## Cu1 Ga1 Mn2 (F-43m, No. 216)
PBEsol+DMFT results
calculated VBM–CBM gap: 0.00 eV

## N2 Sc1 Y1 (C2, No. 5), biaxially strained by +1% in the (010) plane
PBEsol results
average volume per atom: 13.0 Å3/atom

## Ba2SrRuO6 (Fm-3m)
revTPSS results
total magnetic moment per atom: 0.20 μB/atom

## CuNbO3 (P21/c), +1.6% biaxial strain in the (100) plane
PBEsol results
calculated E<sub>g</sub>^dir: 0.731 eV
experimental value: unstrained CuNbO3 (C2/m): smallest direct gap 2.09 eV (powder, diffuse reflectance)

## Mn2Pd3Ni (C2/m), -2.4% uniaxial strain along [010], other dimensions held
PBEsol results
total magnetic moment per atom: 1.49 μB/atom

## Fe2WCSn (P4/mmm)
r2SCAN+SOC results
average DOS within approximately ±0.2 eV of the Fermi level: 0.562 states/eV per atom
largest single-site spin moment (m<sub>max</sub>): 2.303 μB
largest orbital moment magnitude on any atom: 0.074 μB

## N2 Ta1 W1 (P-6m2, No. 187)
PET-OMat-S (machine-learned potential) results
remark: without LO-TO splitting
highest phonon wavenumber at q = 0 (without LO–TO splitting): 509 cm⁻¹

## Ag1 Bi2 In8 (C2/m, No. 12), biaxially strained by -3.6% in the (100) plane
EV93 results
average DOS within approximately ±0.4 eV of the Fermi level: 0.465 states/eV per atom